With r2SCAN, we obtain for BaNbF7 in P2_1/m a highest phonon frequency of 671 cm-1, a highest longitudinal phonon frequency at gamma of 671 cm-1, a mean phonon frequency of 279 cm-1, a Debye temperature of the mean phonon frequency of 536 K, a widest phonon gap of 39 cm-1 and a zero point energy of 52.0 meV/atom.
With r²SCAN+U+rVV10, we obtain for FeCl2·2H2O in C2/m (remark: has imaginary modes) a highest phonon frequency of 3644 cm-1 and a highest longitudinal phonon frequency at gamma of 3644 cm-1.
With r2SCAN, we obtain for AuVS2 in P63/mmc (remark: may be too low, without LO-TO splitting) a highest phonon frequency of 496 cm-1.
Calculations on ScIn3S6 in R3 with r2SCAN yield a highest phonon frequency of 360 cm-1, a highest longitudinal phonon frequency at gamma of 360 cm-1, a mean phonon frequency of 194 cm-1, a Debye temperature of the mean phonon frequency of 373 K, a widest phonon gap of 0 cm-1 and a zero point energy of 36.1 meV/atom.
With r²SCAN+rVV10, we obtain for Sc3In3ZrSe8 in R-3m (remark: may be too low, without LO-TO splitting) a highest phonon frequency of 292 cm-1.
With r²SCAN+rVV10, we obtain for Cs2Te5 in Cmcm a highest phonon frequency of 174 cm-1, a highest longitudinal phonon frequency at gamma of 172 cm-1, a mean phonon frequency of 76 cm-1, a Debye temperature of the mean phonon frequency of 145 K, a widest phonon gap of 34 cm-1 and a zero point energy of 14.1 meV/atom.
With r²SCAN+rVV10, we obtain for BaGa2Te4 in Cccm a highest phonon frequency of 237 cm-1, a mean phonon frequency of 113 cm-1, a Debye temperature of the mean phonon frequency of 217 K, a widest phonon gap of 29 cm-1, a zero point energy of 21.0 meV/atom and an isochoric specific heat at 298 K of 0.215 J/(g K).
With r²SCAN+rVV10, we obtain for SrCaMgAsP in Cmc2_1 a highest phonon frequency of 376 cm-1, a highest longitudinal phonon frequency at gamma of 376 cm-1, a mean phonon frequency of 182 cm-1, a Debye temperature of the mean phonon frequency of 349 K, a widest phonon gap of 12 cm-1 and a zero point energy of 33.8 meV/atom.
With r²SCAN+rVV10, we obtain for Ba2Ca2BiSbO in I4mm a highest phonon frequency of 334 cm-1, a highest longitudinal phonon frequency at gamma of 330 cm-1, a mean phonon frequency of 135 cm-1, a Debye temperature of the mean phonon frequency of 260 K, a widest phonon gap of 0 cm-1 and a zero point energy of 25.2 meV/atom.
With r2SCAN, we obtain for Li2CaHfF8 in I-4 a highest phonon frequency of 603 cm-1, a highest longitudinal phonon frequency at gamma of 602 cm-1, a mean phonon frequency of 306 cm-1, a Debye temperature of the mean phonon frequency of 586 K, a widest phonon gap of 24 cm-1 and a zero point energy of 56.9 meV/atom.
Calculations on Cs3Ho2Br9 in R-3c with r²SCAN+rVV10 yield a highest phonon frequency of 211 cm-1, a highest longitudinal phonon frequency at gamma of 211 cm-1, a mean phonon frequency of 87 cm-1, a Debye temperature of the mean phonon frequency of 167 K, a widest phonon gap of 21 cm-1 and a zero point energy of 16.2 meV/atom.
With r2SCAN, we obtain for Nb7Ru6B8 in P6/m a highest phonon frequency of 687 cm-1, a mean phonon frequency of 335 cm-1, a Debye temperature of the mean phonon frequency of 643 K, a widest phonon gap of 166 cm-1, a zero point energy of 62.3 meV/atom and an isochoric specific heat at 298 K of 0.307 J/(g K).
Calculations on YCuS2 in P2/m with r2SCAN yield a highest phonon frequency of 351 cm-1, a mean phonon frequency of 188 cm-1, a Debye temperature of the mean phonon frequency of 362 K, a widest phonon gap of 13 cm-1, a zero point energy of 35.0 meV/atom and an isochoric specific heat at 298 K of 0.425 J/(g K).
With r2SCAN, we obtain for silver hexafluoroarsenate in R-3 a highest phonon frequency of 730 cm-1, a highest longitudinal phonon frequency at gamma of 728 cm-1, a mean phonon frequency of 307 cm-1, a Debye temperature of the mean phonon frequency of 590 K, a widest phonon gap of 143 cm-1 and a zero point energy of 57.2 meV/atom.
With r²SCAN+U, we obtain for BiMn3(BO3)4 in C2 a highest phonon frequency of 1420 cm-1, a highest longitudinal phonon frequency at gamma of 1420 cm-1, a mean phonon frequency of 520 cm-1, a Debye temperature of the mean phonon frequency of 998 K, a widest phonon gap of 199 cm-1 and a zero point energy of 96.7 meV/atom.
With r2SCAN, we obtain for Cu2MgSiSe2S2 in C2 a highest phonon frequency of 513 cm-1, a highest longitudinal phonon frequency at gamma of 513 cm-1, a mean phonon frequency of 213 cm-1, a Debye temperature of the mean phonon frequency of 408 K, a widest phonon gap of 63 cm-1 and a zero point energy of 39.6 meV/atom.
With r²SCAN+rVV10, we obtain for ordered Sn0.5Ge0.5Te in Pm (remark: may be too low, without LO-TO splitting) a highest phonon frequency of 164 cm-1.
With r²SCAN+rVV10, we obtain for PbBi4Te7 in P-3m1 a highest phonon frequency of 145 cm-1, a mean phonon frequency of 81 cm-1, a Debye temperature of the mean phonon frequency of 155 K, a widest phonon gap of 0 cm-1, a zero point energy of 15.0 meV/atom and an isochoric specific heat at 298 K of 0.152 J/(g K).
Calculations on Ba2Mn3As2O2 in I4/mmm with r2SCAN (remark: may be too low, without LO-TO splitting) yield a highest phonon frequency of 436 cm-1.
Calculations on Al2TeSe2 in I41md with r²SCAN+rVV10 yield a highest phonon frequency of 443 cm-1, a highest longitudinal phonon frequency at gamma of 443 cm-1, a mean phonon frequency of 199 cm-1, a Debye temperature of the mean phonon frequency of 383 K, a widest phonon gap of 57 cm-1 and a zero point energy of 37.1 meV/atom.
With r²SCAN+U, we obtain for Th2S3-type titanium(III) oxide a highest phonon frequency of 694 cm-1, a highest longitudinal phonon frequency at gamma of 694 cm-1, a mean phonon frequency of 396 cm-1, a Debye temperature of the mean phonon frequency of 760 K, a widest phonon gap of 0 cm-1 and a zero point energy of 73.7 meV/atom. Measurements on Ti2O3 (R-3c) find a Debye temperature of 674 K (calorimetric, specific heat).
Calculations on Ba2CuSi2O7 in P-42_1m with r2SCAN yield a highest phonon frequency of 1040 cm-1, a highest longitudinal phonon frequency at gamma of 1040 cm-1, a mean phonon frequency of 396 cm-1, a Debye temperature of the mean phonon frequency of 760 K, a widest phonon gap of 173 cm-1 and a zero point energy of 73.7 meV/atom.
Calculations on alpha-B in R-3m with r2SCAN yield a highest phonon frequency of 1190 cm-1, a mean phonon frequency of 713 cm-1, a Debye temperature of the mean phonon frequency of 1368 K, a widest phonon gap of 180 cm-1, a zero point energy of 132.7 meV/atom and an isochoric specific heat at 298 K of 0.991 J/(g K). As measured, B (phase not stated) has a Debye temperature of 1220 K (calorimetric, fit at T near theta/2).
Calculations on Ca4PdO6 in R-3c with r2SCAN yield a highest phonon frequency of 637 cm-1, a highest longitudinal phonon frequency at gamma of 637 cm-1, a mean phonon frequency of 319 cm-1, a Debye temperature of the mean phonon frequency of 611 K, a widest phonon gap of 14 cm-1 and a zero point energy of 59.2 meV/atom.
Calculations on barium magnesium fluoride in Cmc2_1 with r2SCAN yield a highest phonon frequency of 569 cm-1, a highest longitudinal phonon frequency at gamma of 569 cm-1, a mean phonon frequency of 252 cm-1, a Debye temperature of the mean phonon frequency of 484 K, a widest phonon gap of 11 cm-1 and a zero point energy of 46.9 meV/atom. Measurements on it find a Debye temperature of 367.4 K (orthorhombic, 293 K, from elastic constants, Hill average of measured single-crystal constants, ultrasonic pulse).
Calculations on LiMg2ReN4 in Pmn2_1 with r2SCAN yield a highest phonon frequency of 981 cm-1, a mean phonon frequency of 427 cm-1, a Debye temperature of the mean phonon frequency of 818 K, a widest phonon gap of 183 cm-1, a zero point energy of 79.3 meV/atom and an isochoric specific heat at 298 K of 0.471 J/(g K).
Calculations on Cu2ScAlO4 in P-3m1 with r2SCAN yield a highest phonon frequency of 807 cm-1, a highest longitudinal phonon frequency at gamma of 807 cm-1, a mean phonon frequency of 366 cm-1, a Debye temperature of the mean phonon frequency of 701 K, a widest phonon gap of 26 cm-1 and a zero point energy of 68.0 meV/atom.
Calculations on BaSn3 in P6_3/mmc with r2SCAN yield a highest phonon frequency of 142 cm-1, a mean phonon frequency of 81 cm-1, a Debye temperature of the mean phonon frequency of 155 K, a widest phonon gap of 0 cm-1, a zero point energy of 15.1 meV/atom and an isochoric specific heat at 298 K of 0.199 J/(g K).
Calculations on rubidium hydrogen selenate in P2_12_12_1 with r2SCAN yield a highest phonon frequency of 2846 cm-1, a highest longitudinal phonon frequency at gamma of 2845 cm-1, a mean phonon frequency of 525 cm-1, a Debye temperature of the mean phonon frequency of 1006 K, a widest phonon gap of 1429 cm-1 and a zero point energy of 97.6 meV/atom.
With r²SCAN+rVV10, we obtain for Zn2TeSe in I-42d a highest phonon frequency of 236 cm-1, a highest longitudinal phonon frequency at gamma of 236 cm-1, a mean phonon frequency of 142 cm-1, a Debye temperature of the mean phonon frequency of 272 K, a widest phonon gap of 0 cm-1 and a zero point energy of 26.4 meV/atom.
With r2SCAN, we obtain for aluminum hydride in Fd-3m a highest phonon frequency of 2024 cm-1, a mean phonon frequency of 934 cm-1, a Debye temperature of the mean phonon frequency of 1791 K, a widest phonon gap of 414 cm-1, a zero point energy of 173.6 meV/atom and an isochoric specific heat at 298 K of 1.27 J/(g K).
With r2SCAN, we obtain for omega-hafnium a highest phonon frequency of 165 cm-1, a mean phonon frequency of 107 cm-1, a Debye temperature of the mean phonon frequency of 205 K, a widest phonon gap of 0 cm-1, a zero point energy of 19.8 meV/atom and an isochoric specific heat at 298 K of 0.136 J/(g K). In the lab, Hf (phase not stated) shows a Debye temperature of 252 K (low-temperature limit, approximate).